1. fluorite-type NiSi2, -2.25% biaxial (110) strain at constant perpendicular cell length: HISS calculated energy band gap 0.00 eV
2. V3CN2 in Amm2, No. 38: LAK calculated energy band gap 0.00 eV
3. Ta2NbRh intermetallic in P4/mmm, No. 123: HSE06 hybrid DFT calculated energy band gap 0.00 eV
4. ZrMnAu4 intermetallic in C2/m, No. 12: DFT (PBEsol) calculated energy band gap 0.00 eV
5. Zn3CdSSe2Te in P1, No. 1: TPSSh calculated energy band gap 1.86 eV
6. Cd4ZnSTe4 in R3m, No. 160, -0.5% (11-20) biaxial strain: r²SCAN0 calculated energy band gap 2.08 eV
7. Si3C in P-4m2, +0.8% biaxial strain in the (001) plane: M06-SX calculated energy band gap 0.00 eV
8. Sr2CaAlN3 (strontium calcium aluminum nitride) in P4/mmm, No. 123: rVV10 calculated energy band gap 0.00 eV
9. CdSb2PbO6 in R3, No. 146: HSE06 hybrid DFT calculated energy band gap 2.34 eV
10. MgHgZn2O4 (magnesium mercury zinc oxide) in P3m1, No. 156: DFT (PBEsol) calculated energy band gap 0.00 eV
11. Sr2FeAgO6 (strontium iron silver oxide) in R-3, No. 148: MVS calculated energy band gap 0.00 eV
12. N in Immm, at 6 GPa: PBE0 calculated energy band gap 8.96 eV; vs observed: N2 (Pa-3): optical gap = 8.5 eV (film, 6 K, VUV absorption)
13. KAuO2 (potassium gold oxide) in Cmcm, No. 63: HSE06 hybrid DFT calculated energy band gap 3.23 eV
14. AlGeP in Cm, No. 8: HSE06 hybrid DFT calculated energy band gap 1.16 eV
15. Al2GaSb3 (aluminum gallium antimonide) in R3, No. 146: LMBJ calculated energy band gap 1.03 eV
16. ScLaPt2Al2 intermetallic in P-3m1, No. 164, under 8 GPa: HSE06 hybrid DFT calculated energy band gap 0.00 eV